DFT results

crystal  symmetry  system  functional  remark  result  experimental value
SnBiF  P3m1  -  r2SCAN+rVV10  -  average DOS within approximately ±0.2 eV of the Fermi level 0.462 states/eV per atom  -
orthorhombic zirconium diarsenide (ZrAs2)  Pnma  biaxial ε∥ = +3%, (100) plane  PET-OMAD-S (machine-learned potential)  -  volume 19.4 Å^3/atom  unstrained ZrAs2 (Pnma): volume = 18.87 Å³/atom (diffraction)
monoclinic AlInS3  Cm  -  revPBE+D3(BJ)  -  electron effective mass m* 0.36 m₀  -
trigonal ordered Sn0.2Si0.8C  P3m1  -  WC  -  electron effective mass m* 0.38 m₀  -
GeSb2Te4  -  sheet  GGA-PBEsol  -  valence band maximum below the vacuum level 4.85 eV  -
tetragonal CuAgZr2Si4  P-4m2  -  GGA-PBEsol  -  computed bandgap 0.00 eV  -
dyscrasite (Ag3Sb)  Pmm2  shear strain of +4.5% between the [001] and [010] directions  GGA-PBEsol  -  computed bandgap 0.00 eV  unstrained Ag3Sb (phase not stated): band gap = 0 eV (metallic, no gap)
tetragonal ZnHgFeCr  P4mm  at 6 GPa  RPBE  not the ground state; doubtful: it relaxed to a cell whose proportions differ from the given one's by over 8%  net magnetization 1.53 μB/atom  -
HfMoN2  P-3m1  -  r²SCAN  doubtful  avg. Fermi velocity vF 3.572 10⁵ m/s  -
HfZr3O8  Pmm2  +3% biaxial strain in the (001) plane, other dimensions held  PET-MAD-S 1.6 (machine-learned potential)  -  E(ε) − E(0) 35.69 meV/atom; average of the two in-plane principal stresses (tension taken as positive) 15.86 GPa  -
LiGaMo2O8  P-1  -  r2SCAN+SOC  doubtful  electron effective mass m* 4.72 m₀  -
tetragonal TaTiPb2O6  P4/mmm  -  GGA-PBE  -  formation energy -2.17 eV atom⁻¹  -